Calculated properties

| Formula | Space group | System | Theory | Remark | Result | experiment |
|---|---|---|---|---|---|---|
| B2 nickel monoaluminide | - | - | PET-OMAD-S (machine-learned potential) | - | longitudinal speed of sound in a polycrystal 6.262 km/s; transverse speed of sound in a polycrystal 3.186 km/s; elastic Debye temperature 467.8 K | - |
| GaB5N3P3 | P3m1, #156 | - | r2SCAN+D3(BJ) | - | density 3.675 g/cm³; mean distance to the nearest neighbour 1.738 Å; lattice constant a 2.778 Å; lattice constant c 17.49 Å; mean distance from the Ga site to its first shell of neighbours 2.071 Å | - |
| HfSi2O6 | C222 | at 2 GPa | PBEsol | - | calculated band gap 5.0 eV | - |
| SnC (tin monocarbide) | R3m, #160 | biaxially strained by +1.5% in the (0001) plane, cell otherwise fixed | PBE | - | mean electron mass 0.05 electron masses | - |
| rock-salt lanthanum monophosphide | - | biaxially strained by -3% in the (001) plane | PBEsol | - | volume 25 Å³ per atom | unstrained LaP (Fm-3m): volume = 27.34 Å³/atom (diffraction) |
| Mn2STe | P3m1, #156 | external pressure of 1.5 GPa | PBE | - | net moment 2.4 μB per atom | - |
| YLiS2O8 | Amm2 | at 10 GPa | LDA | - | lattice constant a 6.368 Å; lattice constant b 6.493 Å; lattice constant c 5.903 Å; density 3.917 g/cm³; mean distance to the nearest neighbour 1.570 Å; shortest distance from O to its first shell of neighbours 1.447 Å | - |
| CrVP2 | Imm2 | - | SCAN | doubtful: it includes the strain energy of another functional's geometry | energy of formation -0.6 eV per atom | - |
| ScSbTe3 | P3m1 | - | PET-OMAD-S+D3(BJ) (machine-learned potential) | without LO-TO splitting | top optical phonon 293 cm⁻¹ | - |
| CoCuAl3 | I4mm | +2% biaxial strain in the (001) plane | PBE | doubtful | energy relative to the unstrained cell 4.156 meV/atom | - |
| In2Ga2Se3Te | P3m1, #156 | biaxially strained by +1.5% in the (0001) plane | LDA | - | volume 28 Å³ per atom | - |
| NbW2MoS8 | P3m1, #156 | biaxially strained by -0.5% in the (0001) plane | GFN1-xTB (tight binding) | doubtful: it relaxed to a cell whose proportions differ from the given one's by over 8% | density of states within about 0.4 eV of the Fermi level 0.261 states/eV per atom; energy relative to the unstrained cell 0.484 meV/atom; mean in-plane stress, positive in tension -1.030 GPa | - |